{"formula": "V3Ta2MoC3", "sg": "No. 156", "xc": "DFT (PBEsol)", "remark": "without LO-TO splitting", "ω_max(Γ) [cm⁻¹]": 677}
{"formula": "ordered HgSe0.5Te0.5", "sg": "No. 156", "case": "at p = 0.5 GPa", "xc": "DFT (r2SCAN)", "remark": "without LO-TO splitting", "ω_max(Γ) [cm⁻¹]": 171}
{"formula": "Y2Se3", "sg": "No. 12", "case": "-1.5% (001) biaxial strain", "xc": "PET-OMat-S (machine-learned potential)", "remark": "without LO-TO splitting", "ω_max(Γ) [cm⁻¹]": 220}
{"formula": "Zn4Cd2Se4STe", "sg": "No. 1", "case": "lattice fixed to that of Mg2Zn4Se4STe", "xc": "DFT (PBEsol)", "remark": "without LO-TO splitting", "ω_max(Γ) [cm⁻¹]": 317}
{"formula": "ordered Ga0.2Al0.8As0.6P0.4", "sg": "No. 160", "xc": "DFT (PBEsol)", "remark": "without LO-TO splitting", "ω_max(Γ) [cm⁻¹]": 446}
{"formula": "Al2Mg2Te4Se", "sg": "No. 164", "xc": "PET-OMAD-S+D3(BJ) (machine-learned potential)", "remark": "without LO-TO splitting", "ω_max(Γ) [cm⁻¹]": 417}
{"formula": "Au2Pt3", "sg": "No. 164", "case": "+3% (11-20) biaxial strain", "xc": "EAM (force field)", "remark": "without LO-TO splitting", "ω_max(Γ) [cm⁻¹]": 129}
{"formula": "β-Ga2O3", "sg": "No. 12", "xc": "DFT (PBEsol)", "remark": "without LO-TO splitting", "ω_max(Γ) [cm⁻¹]": 733, "experiment": "highest zone-centre phonon = 766.7 cm⁻¹ (monoclinic beta, single crystal, 300 K, Raman scattering)"}
{"formula": "KNaSe", "sg": "No. 129", "xc": "PET-OMat-S (machine-learned potential)", "remark": "without LO-TO splitting", "ω_max(Γ) [cm⁻¹]": 198}
{"formula": "In3Ga2AsSb4", "sg": "R3m", "xc": "DFT (r2SCAN)", "remark": "without LO-TO splitting", "ω_max(Γ) [cm⁻¹]": 243}
{"formula": "RhLiNa2H6", "sg": "No. 164", "case": "+0.8% (0001) biaxial strain", "xc": "AM05", "remark": "without LO-TO splitting", "ω_max(Γ) [cm⁻¹]": 1897}
{"formula": "Mn2CaAs2", "sg": "No. 164", "case": "+1% (0001) biaxial strain", "xc": "SevenNet-l3i5 (machine-learned potential)", "remark": "not the ground state; without LO-TO splitting", "ω_max(Γ) [cm⁻¹]": 236}